Calculated properties

Formula & Symmetry & System & Functional & Remark & Result & measured \\
\hline
Pt₄S₂Se₅Te & #156 & +1.5% biaxial strain in the (0001) plane & rVV10 & - & volume 21.8 Å3/atom & - \\
Cu₂In₄PSbTe₄ & #21 & - & DFT-HSE06 & - & calculated Eg^dir 0.716 eV & - \\
Ga₃Ge₃S₂Sb₃Se & #157 & - & SevenNet-0+D3(BJ) (machine-learned potential) & - & volume 24.8 Å3/atom & - \\
Ti4MoWAl6 & C2/m & - & DFT-r2SCAN & without LO-TO splitting & maximum zone-center phonon frequency (no LO-TO splitting) 365 cm^-1 & - \\
PbP2Te4 & R-3m & - & r²SCAN+rVV10 & - & ΔEf 0.05 eV per atom & - \\
CoLa₂NiO₆ & #148 & +1.2% shear strain between [11-20] and [1-100] & DFT-PBEsol & doubtful; without LO-TO splitting & maximum zone-center phonon frequency (no LO-TO splitting) 568 cm^-1 & - \\
BaFScSi & #129 & +1.5% biaxial strain in the (100) plane & HISS & - & lowest optical phonon frequency at Γ (imaginary shown as negative) 54.96 cm^-1 & - \\
Mg₂Pd & #139 & - & DFT-r2SCAN & without LO-TO splitting & maximum zone-center phonon frequency (no LO-TO splitting) 311 cm^-1 & - \\
AuCl₂Rb₃ & #71 & - & DD-r²SCANH & - & calculated Eg^dir 5.320 eV & - \\
LaAsO3 & R3m & - & DFT-r2SCAN & doubtful & orientationally averaged effective hole mass (harmonic average) 4.345 m0 & - \\
Ag4Al & Cmmm & - & DFT-HSE06 & without LO-TO splitting & maximum zone-center phonon frequency (no LO-TO splitting) 265 cm^-1 & - \\
C₂Hf₃N₂Nb & #187 & - & DFT-HSE06 & without LO-TO splitting & maximum zone-center phonon frequency (no LO-TO splitting) 740 cm^-1 & - \\
Al₂Ga₂LuN₅ & #160 & - & DFT-r2SCAN & - & lowest optical phonon frequency at Γ (imaginary shown as negative) 46.15 cm^-1; orientationally averaged electronic relative permittivity εr,∞ 5.405; zero-frequency electronic refractive index (directional average) 2.325; birefringence Δn (ne − no) -0.110 & - \\
AlGa₃P₃Sb & #38 & - & DFT-PBEsol & - & compression modulus 72 GPa & - \\
AlBGaP₃ & #44 & - & DFT-PBEsol & without LO-TO splitting & maximum zone-center phonon frequency (no LO-TO splitting) 643 cm^-1 & - \\
delafossite silver gallium oxide & #166 & - & DD-r²SCANH & - & calculated energy gap 2.31 eV & optical gap 2.38 eV (optical onset) \\